crystal; symmetry; system; measured; theory; remark; highest-frequency Γ mode without LO–TO splitting [cm-1]
MoSSe; -; nanosheet, both in-plane lattice constants changed by +1.5%; -; r2SCAN; without LO-TO splitting; 419
In2SeS; R3m; -; -; PET-OMat-S+D3(BJ) (machine-learned potential); without LO-TO splitting; 259
W-Ir-Co compound W2Ir3Co3; Amm2; -; -; PET-OMat-S (machine-learned potential); without LO-TO splitting; 246
InAlPAs; P3m1; biaxially strained by -2.4% in the (0001) plane; -; PET-OMAD-S (machine-learned potential); without LO-TO splitting; 405
Cs2PtC2; P-3m1; +3% uniaxial strain along [0001]; unstrained Cs2PtC2 (P-3m1): highest zone-centre phonon 1835 cm⁻¹ (powder, Raman); PBEsol; without LO-TO splitting; 1723
rock salt HfC; Fm-3m; biaxially strained by +3% in the (110) plane; -; PBE; without LO-TO splitting; 426
rubidium cadmium hafnium selenide (Rb2CdHfSe4); P-6m2; -; -; PET-OMat-S (machine-learned potential); without LO-TO splitting; 240
copper gallium aluminum oxide (Cu2GaAlO4); P-3m1; biaxially strained by +3% in the (0001) plane; -; PBE; without LO-TO splitting; 732
chalcopyrite CuGaSe2; I-42d; +1% axial strain in the [110] direction; unstrained CuGaSe2 (I-42d): highest zone-centre phonon 257 cm⁻¹ (polarised infrared reflectivity); MACE-MPA-0 (machine-learned potential); without LO-TO splitting; 221
lithium tantalum vanadium oxide (Li2TaVO6); R3; -; -; MACE-MPA-0 (machine-learned potential); without LO-TO splitting; 867
Na-Au-Bi compound NaAu4Bi2; R-3m; -; -; MACE-MPA-0 (machine-learned potential); without LO-TO splitting; 152
rutile TiO2; P42/mnm; -1.5% biaxial strain in the (001) plane; unstrained TiO2 (rutile, P42/mnm): highest zone-centre phonon 826 cm⁻¹ (B2g, highest Raman-active mode); PBE; without LO-TO splitting; 804
W-Mo compound WMo2; P-3m1; biaxially strained by +3.6% in the (0001) plane; -; AM05; without LO-TO splitting; 216
potassium tantalum vanadium oxide (K2TaVO6); Fm-3m; -; -; PBEsol; without LO-TO splitting; 867
cobalt nickel silicide (CoNiSi); F-43m; -; -; PET-OMat-S (machine-learned potential); without LO-TO splitting; 324
strontium bromide (SrBr2); P4_2/mnm; keeping the CaBr2 lattice; -; r2SCAN; without LO-TO splitting; 206
Mo-Al-Cu compound Mo2Al2Cu; I4mm; -; -; SevenNet-0 (machine-learned potential); "doubtful: it relaxed to a cell whose proportions differ from the given one's by over 8%; without LO-TO splitting"; 294
CdZn3O4; P3m1; -; -; PET-OMAD-S+D3(BJ) (machine-learned potential); without LO-TO splitting; 584
Ti-Co-Cu compound Ti2CoCu; P4/mmm; -; -; EAM (force field); without LO-TO splitting; 268
nickel hafnium oxide (NiHfO3); R-3; -; -; PET-OMat-S (machine-learned potential); without LO-TO splitting; 654
fluorite-type CoSi2; Fm-3m; -; -; SCAN; without LO-TO splitting; 349
gallium selenide (GaSe); I4/mcm; -; GaSe (ε, P-6m2): highest zone-centre phonon 308 cm⁻¹ (298 K, A1' mode, Raman); PET-OMAD-S (machine-learned potential); without LO-TO splitting; 272
rutile HfO2; P42/mnm; -1% uniaxial strain along [100]; unstrained HfO2 (monoclinic, P21/c): highest zone-centre phonon 774 cm⁻¹ (highest Raman-active mode, Raman spectroscopy); PBEsol; without LO-TO splitting; 802
In3Ga3N4As2; P3m1; -; -; PET-OMAD-S (machine-learned potential); without LO-TO splitting; 584